Simulation summary

r2SCAN+SOC predicts that the trigonal BaZrPd₂Sb₂ (101̄0) surface (space group No. 164) (11.8-Å-thick slab) has a work function of 4.13 eV.
DFT-r2SCAN gives Fe substituting for Co (site 5 of 5) in Ru2Rh3Co5 (space group P3m1) (5% Fe) an a of 2.638 Å, a unit-cell edge length c of 20.73 Å, a mean dopant–neighbour distance over the 12 closest atoms of 2.616 Å and a ΔV/V (per-atom volumes) of 0.225 %.
DFT-HSE06 predicts that triclinic Cs₂CdGeS₃O (space group No. 1) has an electron effective mass m* of 0.41 m_e.
DFT-PBEsol gives a (100)-oriented slab of Ag₄Al₃ (approx. thickness: 11 Å, orientation: {211} (parent cubic basis), substitution: Li for outermost Ag) a work function of 2.88 eV.
DFT-PBEsol gives orthorhombic Zr₂NbCo₄Ge₄ (space group No. 44) a K_0 of 191 GPa.
DFT-PBEsol predicts that the tetragonal trititanium aluminide (100) surface (space group No. 139) (7.9-Å-thick slab) has a work function of 4.06 eV.
PBEsol+DMFT predicts that a neutral Vac_{Ni} center in cubic ScNi₄Au (space group No. 216) (24-atom simulation cell) has a largest persistent d-electron local moment in the paramagnet of 0.209 Bohr magnetons and a largest unscreened (instantaneous) d-shell local moment of 1.013 Bohr magnetons.
DFT (LDA) gives a neutral Ba vacancy in BaAu2O2 (space group I41/amd) (30-atom cell, from the pure elements) (remark: doubtful: it includes the strain energy of another functional's geometry) an E_f of 6.93 eV.
Experiment gives undoped GaAs (zincblende, F-43m) a band gap of 1.43 eV. DFT-HSE06 predicts that W substituting for Ga in wurtzite GaAs (space group P63mc) (1 in 24) (remark: doubtful: the k-mesh, or the interpolation on it, may be too coarse) has a computed widest band gap in the vicinity of the Fermi level of 1.140 eV, a total spin moment m_s of the cell of 3 Bohr magnetons and a highest spin moment of any atom of 1.661 Bohr magnetons.
DFT-HSE06 predicts that the hexagonal La₂AsSb (112̄0) surface (space group No. 194) (4.4-Å-thick slab) has a VBM depth below vacuum of 4.02 eV.
As measured, undoped HgO (Pnma) has a band gap of 1.9 eV (powder). TM predicts that Se substituting for Hg in HgO (space group P3221) (1 in 12) has a computed widest band gap in the vicinity of the Fermi level of 0.682 eV and a computed energy gap between occupied and unoccupied states of 0.403 eV.
PBEsol+DMFT gives an In_{Au} center in orthorhombic Co₂AuSn (space group No. 47) (25% In doping, +1% biaxial strain in the (100) plane ({110} in the parent tetragonal cell)) a largest persistent d-electron local moment in the paramagnet of 0.440 Bohr magnetons and a largest unscreened (instantaneous) d-shell local moment of 1.449 Bohr magnetons.
HSE06+D3(BJ) predicts that a neutral Liᵢ center in monoclinic Hf₄S₃Se₄Te (space group No. 6) (24-atom supercell, elemental reference states) (remark: doubtful: it includes the strain energy of another functional's geometry) has an E_f of -1.68 eV.
DFT-PBEsol predicts that a neutral Vac_{Sr} center (site 5 of 7) in tetragonal BaSr₁₅ (space group No. 123) (32-atom simulation cell, Sr-rich chemical potentials) has an E_f of 1.09 eV.
DFT (LDA) gives a neutral Vac_{La} center in tetragonal CaLa₂SbN (space group No. 123) (30-atom supercell, elemental reference states) (remark: doubtful: it includes the strain energy of another functional's geometry) an E_f of 1.01 eV.
DFT-r2SCAN gives the trigonal MgLaNi₂As₂ (101̄0) surface (space group No. 164) (10.7-Å-thick slab) a surface energy γ of 1.41 J m⁻².